According to HSE12s, monoclinic Mo₂Rh₂Pt₅ (No. 12) has a theoretical VBM–CBM gap of 0.0 eV.
According to r²SCAN, tetragonal BaGaAlSe₄ (No. 125) has a theoretical VBM–CBM gap of 2.4 eV.
According to HSE12, orthorhombic Ba₂HgAsBi (No. 36) has a theoretical VBM–CBM gap of 0.3 eV.
According to SOGGA, tetragonal AgCu₉ (No. 83) has a theoretical VBM–CBM gap of 0.0 eV.
According to MS0, orthorhombic Sr₂AgZn (No. 38) has a theoretical VBM–CBM gap of 0.0 eV.
According to HSE, orthorhombic WVO₄ (No. 60) (remark: not the ground state) has a theoretical VBM–CBM gap of 0.0 eV.
According to BEEF-vdW, a film with its surfaces parallel to the (100) planes of PdAuSn₆Sb₂ (about 12 Å thick (on the ordered crystal's own axes), with Bi for the outermost Sn) has a theoretical VBM–CBM gap of 0.0 eV.
According to HSEsol, the (10-10) surface of SrLa2Cu6 (P6/mmm) (19.1 Å film) has a theoretical VBM–CBM gap of 0.0 eV.
At the HSE level, MgGaAlO4 (Imma) shows a theoretical VBM–CBM gap of 5.7 eV.
According to r²SCAN+rVV10, monoclinic W₂O₃I₄ (No. 12) has a theoretical VBM–CBM gap of 0.0 eV.
At the GGA-PBEsol level, the (010) face of monoclinic YNiZn₃ (No. 11) (6.0 Å film) shows a theoretical VBM–CBM gap of 0.0 eV.
According to HSE, the (112̄0) face of trigonal ordered In₀.₅Ga₁.₅NAs (No. 156) (7.2 Å film) has a theoretical VBM–CBM gap of 1.2 eV.
According to DD-RSH-CAM, CsNaCuP (P21/m) has a theoretical VBM–CBM gap of 1.7 eV.
At the HSE level, the (101̄0) face of hexagonal HfPtAl (No. 189) (12.3 Å film) shows a theoretical VBM–CBM gap of 0.0 eV.
According to HSE, Mg2Ir3Zn6 (C2/m) has a theoretical VBM–CBM gap of 0.0 eV.
At the r²SCAN level, the (010) face of orthorhombic Rb₂PdO₂ (No. 36) (5.6 Å film) shows a theoretical VBM–CBM gap of 0.8 eV.
According to r²SCANh, orthorhombic K₂Rb₃AuO₂Te (No. 25) has a theoretical VBM–CBM gap of 2.1 eV.
According to WC, a free-standing 2D crystal of monoclinic MoReS₄ (No. 7) (2 layers) has a theoretical VBM–CBM gap of 0.0 eV.
According to HSE06+D3(BJ), monoclinic VSn₃S₃Se₅ (No. 6) (remark: doubtful: the run may have ended in a false, metastable or unconverged electronic or spin state) has a theoretical VBM–CBM gap of 0.0 eV.
According to r²SCAN+SOC, the (100) surface of ScPd2Cu (I4/mmm) (4.0 Å film) has a theoretical VBM–CBM gap of 0.0 eV.
Experiment gives bulk GeP (C2/m) a band gap of 0.9 eV. At the HSE06+D3(BJ) level, a free-standing 2D crystal of rhombohedral germanium phosphide (No. 160) (3 layers) shows a theoretical VBM–CBM gap of 1.0 eV.
As measured, Mg0.5Zn0.5O (alloy, P63mc) has a band gap of 4.5 eV (film). According to SCAN, hexagonal ordered Mg₀.₅Zn₀.₅O (No. 187) has a theoretical VBM–CBM gap of 1.7 eV.
At the r²SCAN level, the (101̄0) face of trigonal YGa₃Al₂ (No. 164) (15.7 Å film) shows a theoretical VBM–CBM gap of 0.0 eV.
According to HSE, the (112̄0) face of rhombohedral NiAgCu₄Al₂ (No. 160) (8.3 Å film) has a theoretical VBM–CBM gap of 0.0 eV.
According to HISS, tetragonal Sc₂Pd₂Ag (No. 127) has a theoretical VBM–CBM gap of 0.0 eV.
As measured, bulk Al2O3 (R-3c) has a band gap of 8.8 eV. According to optPBE-vdW, the (010) face of monoclinic alumina (No. 15) (11.5 Å film) has a theoretical VBM–CBM gap of 3.6 eV.
According to HISS, the (100) face of orthorhombic Cs₂RbMnO₄ (No. 44) (12.5 Å film) has a theoretical VBM–CBM gap of 3.8 eV.
At the LDA level, tetragonal Sc₂VAsO₈ (No. 119) shows a theoretical VBM–CBM gap of 3.2 eV.
At the HISS+SOC level, the (112̄0) face of trigonal PtCu₂Al₂ (No. 156) (8.1 Å film) shows a theoretical VBM–CBM gap of 0.0 eV.
According to SOGGA, the (101̄0) face of hexagonal MgYAl (No. 194) (13.1 Å film) has a theoretical VBM–CBM gap of 0.0 eV.
At the HSE level, the (101̄0) face of trigonal ZrNiAuAl (No. 164) (7.4 Å film) shows a theoretical VBM–CBM gap of 0.0 eV.
According to LDA, Y3Ag2Al (P4/mmm) has a theoretical VBM–CBM gap of 0.0 eV.